Simulation summary

hybrid DFT (HSE06) run on As4 Ru1 (P2₁/c) finished: theoretical smallest direct gap = 0.934 eV
DFT-PBEsol run on Al2 Lu1 O6 Y1 (P-3m1), +2% (10-10) biaxial strain, out-of-plane dimension fixed finished: theoretical band gap = 3.26 eV
EAM (force field) run on Al3 Cu5 (P-6m2) finished: lowest optical phonon at the zone centre (negative if imaginary) = -81.15 cm⁻¹
MACE-MPA-0 (machine-learned potential) run on Sr2ZrSnO6 (C2/m) finished: formation energy = -2.91 eV/atom
PW91 run on SrTiO3 (P4mm) (remark: doubtful: it includes the strain energy of another functional's geometry) finished: energy relative to the R3m structure = 0.29 meV/atom
RPBE run on ordered Cd₀.₅Zn₀.₅S₀.₅Se₀.₅ (P3m1) finished: lowest optical phonon at the zone centre (negative if imaginary) = 49.12 cm⁻¹
MACE-MPA-0 (machine-learned potential) run on Ge1 O2 Pb1 Te1 (I4mm) (remark: without LO-TO splitting) finished: highest zone-center phonon frequency = 473 cm-1
SevenNet-l3i5 (machine-learned potential) run on ordered Na₀.₅Li₀.₅YTe₂ (Cm) (remark: without LO-TO splitting) finished: highest zone-center phonon frequency = 229 cm-1
DFT (r2SCAN) run on Nb1 Si2 V1 (Pmmm) finished: formation energy = -0.29 eV/atom
DFT-PBE run on Co2 Ni1 Ru1 Si8 (R3m), under biaxial strain of +1% in the (10-10) plane finished: lattice constant c = 39.05 Å, density = 5.104 g/cm³, mean distance to the nearest neighbour = 2.322 Å, shortest distance from Si to its first shell of neighbours = 2.267 Å, longest distance from Si to its first shell of neighbours = 2.791 Å, strain normal to the (10-10) plane = -1.034 %
DFT-PBE run on Bi1 Cu6 Ga1 (P-6m2), under biaxial strain of -0.5% in the (0001) plane finished: density of states within about 0.2 eV of the Fermi level = 0.310 states/eV per atom, mean in-plane stress, positive in tension = -0.416 GPa
MACE-MPA-0 (machine-learned potential) run on O6 Pb2 Sc1 Ta1 (P4/mmm) (remark: without LO-TO splitting) finished: highest zone-center phonon frequency = 734 cm-1; vs observed: O6 Pb2 Sc1 Ta1 (Fm-3m): highest zone-centre phonon 830 cm⁻¹ (Raman scattering)
rev-vdW-DF2 run on L12 Pt3Zn (Pm-3m) finished: density of states within about 0.2 eV of the Fermi level = 0.880 states/eV per atom, mean Fermi velocity = 4.365 10⁵ m/s
DFT-PBE run on Bi1 Sb1 Te3, two-dimensional (2D) nanosheet finished: electron affinity = 4.22 eV
r2SCAN+rVV10 run on diamond-cubic Ge (Fd-3m), 1.5 GPa finished: theoretical band gap = 0.49 eV
PBE+D3(BJ) run on Nb1 S2 (P-3m1) finished: elastic constant C13 = 12.54 GPa, elastic constant C33 = 66.59 GPa, elastic constant C44 = 24.54 GPa, Poisson's ratio (Hill average) = 0.188
DFT-PBE run on ordered ZnS₀.₅Se₀.₅ (P3m1), uniaxial strain ∥ [11-20]: -1% finished: energy relative to the unstrained cell = 0.607 meV/atom, uniaxial stress, positive in tension = -0.808 GPa
CHGNet 0.3.0 (machine-learned potential) run on B2 Mn1 (P6/mmm) (remark: not the ground state) finished: lowest optical phonon at the zone centre (negative if imaginary) = 99.82 cm⁻¹
DFT (r2SCAN) run on ordered Sn₀.₂Ge₀.₈Te (Cm), under biaxial strain of +1.2% in the (001) plane finished: longest distance from Te to its first shell of neighbours = 3.403 Å, strain normal to the (001) plane = -1.417 %
DFT (r2SCAN) run on Co5 Fe6 Ni1 (Cmmm), under biaxial strain of +0.5% in the (001) plane finished: volume = 11.5 Å³/atom
MACE-MPA-0+D3(BJ) (machine-learned potential) run on ordered In₀.₃₇₅Ga₀.₆₂₅Te₀.₁₂₅Se₀.₈₇₅ (Cm) finished: volume = 27.4 Å³/atom
DFT-PBEsol run on Al5 Cu1 Mo1 W1 (P4/mmm) finished: lattice constant a = 3.755 Å, lattice constant c = 8.178 Å, density = 6.887 g/cm³, mean distance to the nearest neighbour = 2.655 Å, shortest distance from Al to its first shell of neighbours = 2.655 Å, longest distance from Al to its first shell of neighbours = 2.847 Å
PET-MAD-S 1.6 (machine-learned potential) run on Ge6 Nb2 W1 (C222) finished: shear modulus (Hill average) = 114.6 GPa, Young's modulus (Hill average) = 272.3 GPa
PET-OMat-S (machine-learned potential) run on ordered Ta₀.₅Nb₀.₅Mo (Pmmm), [010]–[001] shear strain: +3% finished: energy relative to the unstrained cell = 3.995 meV/atom, shear stress = 2.552 GPa